Calculations on Co₂RhNiP₂ in P6̄2m with PBE yield a largest spin moment on one atom of 0.452 μB.
With PBE, we obtain for vanadium nitride in Fm3̄m (at a pressure of 9 GPa) a bulk modulus of 355 GPa. As measured, VN (Fm-3m) has a bulk modulus of 267.7 GPa (film, from elastic constants measured by line-focus acoustic microscopy).
With PBEsol, we obtain for cubic barium stannate a shear modulus (Hill average) of 98.40 GPa, a Young's modulus (Hill average) of 242.9 GPa, an elastic constant C11 of 285.5 GPa, an elastic constant C12 of 85.63 GPa and an elastic constant C44 of 97.39 GPa. Measurements on it find a shear modulus of 99.9 GPa (cubic, ceramic, 298 K, about 95% dense) and a Young's modulus of 244 GPa (ceramic, 298 K, 95% dense).
Calculations on Al₂AsSb in P4̄m2 with GW (G0W0@PBE) yield a computed band gap of 1.4 eV.